When the neutral germanium vacancy (site 1 of 3) in ordered Sn1.5Ge1.5N4 (space group Pm, #6) (supercell of 28 atoms) is calculated with PBE, the net spin magnetic moment per cell is 4.002 Bohr magnetons and the maximum local spin moment is 0.684 Bohr magnetons. When the (100) surface of TaMnSi4 (space group C2/m) (11.7 Å film) is calculated with PBE, the mean nearest-neighbor separation is 2.481 Å, the distance between the top and bottom atomic planes of the slab is 10.27 Å and the minimum nearest-neighbour distance is 2.394 Å. When the neutral antimony vacancy in LiSbSe2 (space group R-3m, #166) (supercell of 28 atoms) is calculated with TPSS, the theoretical largest gap near E_F is 1.208 eV and the theoretical electronic gap between occupied and empty levels is 0.000 eV. When a freestanding sheet of HfSSe (space group P21/m, #11) (2 monolayers) is calculated with r²SCAN+D3(BJ), the ionization energy is 6.16 eV. We ran PBE0 on antimony replacing germanium (site 1 of 2) in GeSe2 (space group Fdd2, #43) (dopant: Sb, 8.33%) and found that its theoretical electronic gap between occupied and empty levels is 1.710 eV, its net spin magnetic moment per cell is 1 Bohr magnetons and its maximum local spin moment is 0.231 Bohr magnetons. We ran LDA on ordered Mg0.8Zn0.2O(010) (space group Immm, #71) (8.4 Å thick film) and found that its E_vac − E_CBM is 2.52 eV. When ordered Cd0.5Zn0.5O(010) (space group Pmc21, #26) (6.0 Å thick film) is calculated with MACE-MPA-0+D3(BJ) (machine-learned potential), the surface energy is 0.93 J/m2. We ran MACE-MPA-0 (machine-learned potential) on boron replacing carbon in Zr2AlC MAX phase (1 of 8 replaced) and found that its substitution energy E_sub is 0.95 eV. When Mg2TiGeO6 (space group R3, #146) is calculated with PBE, the ΔH_f is -2.50 eV atom⁻¹. When Sc3AlInN5 (space group P2/m, #10) is calculated with PBEsol, the direction-averaged hole mass m_h (harmonic mean) is 0.453 m_e and the mixing enthalpy with respect to R-3m Sc3In2N5 and R-3m Sc3Al2N5 is 41.24 meV atom⁻¹. We ran r2SCAN on LaYO3(001) (space group C2/m, #12) (11.4 Å thick film) and found that its E_vac − E_CBM is 1.22 eV. When Cd2HfSiO6 (space group Cm, #8) is calculated with HSE06@PBE, the theoretical electronic band gap is 3.60 eV. When w-BN(10-10) (space group P63mc, #186) (8.8 Å thick film) is calculated with PBE, the E_vac − E_CBM is 2.58 eV. Experiment gives BN (cubic, F-43m) an electron affinity of -0.3 eV. When ordered Sb2Se1.5Te1.5(010) (space group C2/m, #12) (8.3 Å thick film) is calculated with PBEsol, the ionization energy is 4.92 eV. We ran MS2 on CsMn2P2 (space group I4/mmm, #139) and found that its DOS within ~0.4 eV of E_F is 0.492 states/eV per atom, its electron spin polarization in an energy window around E_F is -54.05 % and its maximum local spin moment is 2.008 Bohr magnetons. Measurements on it find an ordered moment of 2.94 μB (for Mn, 3.5 K, neutron powder diffraction). When manganese replacing titanium in TiTaO4 (space group I41md, #109) (1 of 6 replaced) is calculated with r2SCAN, the DOS within ~0.4 eV of E_F is 0.201 states/eV per atom, the electron spin polarization in an energy window around E_F is 79.83 %, the net spin magnetic moment per cell is 9 Bohr magnetons and the maximum local spin moment is 4.043 Bohr magnetons.